{"formula": "antifluorite Na2Se", "sg": "Fm-3m", "case": "+1% uniaxial strain along [001]", "xc": "GW (G0W0@PBE)", "calculated band gap [eV]": 3.44}
{"formula": "trigonal HfSi2C2Sn", "sg": "P3m1", "xc": "r2SCAN", "calculated band gap [eV]": 0.00}
{"formula": "SnGeS4", "sg": "P-3m1", "xc": "HSEsol", "calculated band gap [eV]": 1.33}
{"formula": "cubic Rh4PdNiS8", "sg": "F-43m", "case": "biaxial ε∥ = -2.4%, (001) plane", "xc": "PBEsol", "calculated band gap [eV]": 0.00}
{"formula": "Fe3Pt2Mn3", "sg": "P-4m2", "xc": "PBE", "remark": "not the ground state", "calculated band gap [eV]": 0.00}
{"formula": "HfSi5N8", "sg": "Pm", "xc": "PBE", "calculated band gap [eV]": 2.98}
{"formula": "tetragonal RbCs2F3", "sg": "I4/mmm", "case": "biaxial ε∥ = +2.4%, (110) plane", "xc": "PBE0@PBE", "calculated band gap [eV]": 7.75}
{"formula": "rutile SnO2", "sg": "P42/mnm", "xc": "GW (G0W0@PBE)", "calculated band gap [eV]": 1.81, "experimental value": "band gap 3.6 eV (n-type)"}
{"formula": "monoclinic ordered MoSe0.75Te1.25", "sg": "Pm", "case": "biaxial ε∥ = -2%, (001) plane", "xc": "PBE", "calculated band gap [eV]": 0.00}
{"formula": "InGaAl2Sb4", "sg": "Pmm2", "case": "at 3 GPa", "xc": "HSE06@PBE", "calculated band gap [eV]": 1.20}
{"formula": "MoSSe", "sg": "P-6m2", "xc": "r2SCAN+rVV10", "calculated band gap [eV]": 0.73, "experimental value": "MoSSe (Janus 1H monolayer, P3m1): optical gap 1.75 eV (monolayer, 77 K, photoluminescence)"}
{"formula": "orthorhombic In4Au", "sg": "Ccce", "case": "biaxial ε∥ = -1%, (010) plane", "xc": "WC", "calculated band gap [eV]": 0.00}
{"formula": "trigonal Cd2HgS2Se", "sg": "P3m1", "case": "biaxial ε∥ = -2.4%, (0001) plane", "xc": "HSE06", "calculated band gap [eV]": 1.14}
{"formula": "NiClBr", "case": "sheet", "xc": "PBEsol", "calculated band gap [eV]": 0.69}
{"formula": "rhombohedral HfMg2GeO6", "sg": "R3", "case": "with the lattice vectors of Mg2TiGeO6", "xc": "r2SCAN0", "calculated band gap [eV]": 7.71}
{"formula": "GeTi2O6", "sg": "C222", "xc": "PBEsol", "calculated band gap [eV]": 3.66}
{"formula": "tetragonal TiBa2Si2O8", "sg": "P4bm", "case": "-2.25% biaxial (100) strain at constant perpendicular cell length", "xc": "LDA", "calculated band gap [eV]": 4.12}
{"formula": "cubic diamond (C)", "xc": "r2SCAN", "calculated band gap [eV]": 4.36, "experimental value": "band gap 5.45 eV (diamond)"}
{"formula": "tetragonal BiLiO2", "sg": "P4mm", "case": "biaxial ε∥ = +3%, (100) plane", "xc": "PBE0@PBE", "calculated band gap [eV]": 2.79}
{"formula": "cubic MgNb", "sg": "Pm-3m", "xc": "PBE", "calculated band gap [eV]": 0.00}
{"formula": "tetragonal Ti2LaKO6", "sg": "I-42m", "xc": "r2SCAN", "calculated band gap [eV]": 2.51}
{"formula": "LiMgAgSn", "sg": "F-43m", "xc": "r2SCAN", "calculated band gap [eV]": 0.00}
{"formula": "orthorhombic GeTiO3", "sg": "Amm2", "xc": "PBE", "calculated band gap [eV]": 2.06}
{"formula": "GeSi7C7Sn", "sg": "P3m1", "case": "+0.5% uniaxial strain along [0001]", "xc": "PBEsol", "calculated band gap [eV]": 0.00}
{"formula": "monoclinic GeSiN2O", "sg": "Cm", "case": "uniaxial strain ∥ [010]: +3%", "xc": "HSE06@PBE", "calculated band gap [eV]": 4.69}
{"formula": "alpha-Si3N4", "sg": "P31c", "xc": "GFN1-xTB (tight binding)", "calculated band gap [eV]": 4.78, "experimental value": "optical gap 5.6 eV (powder, diffuse reflectance edge)"}
{"formula": "rhombohedral AlGaIn2O6", "sg": "R3", "case": "uniaxial strain ∥ [11-20]: +3%", "xc": "GW (G0W0@PBE)", "calculated band gap [eV]": 3.51}
{"formula": "TaWS2Se2", "sg": "P3m1", "case": "+2.4% uniaxial strain along [1-100]", "xc": "LDA", "calculated band gap [eV]": 0.00}
{"formula": "tetragonal ordered Hf0.25Ti0.75O2", "sg": "P-4m2", "case": "biaxial ε∥ = +1%, (100) plane", "xc": "PBEsol", "calculated band gap [eV]": 2.09}
{"formula": "rhombohedral In2GaScO6", "sg": "R3", "case": "under +3.6% shear between [11-20] and [0001]", "xc": "PBEsol", "calculated band gap [eV]": 2.35}
{"formula": "cinnabar HgTe", "xc": "PBE+D3(BJ)", "calculated band gap [eV]": 0.34, "experimental value": "HgTe (F-43m): band gap 0 eV (a semimetal, at an unstated temperature)"}
{"formula": "Bi2AsSb3Se4Te5", "case": "free-standing 2D crystal", "xc": "HSE06@PBE", "calculated band gap [eV]": 0.93}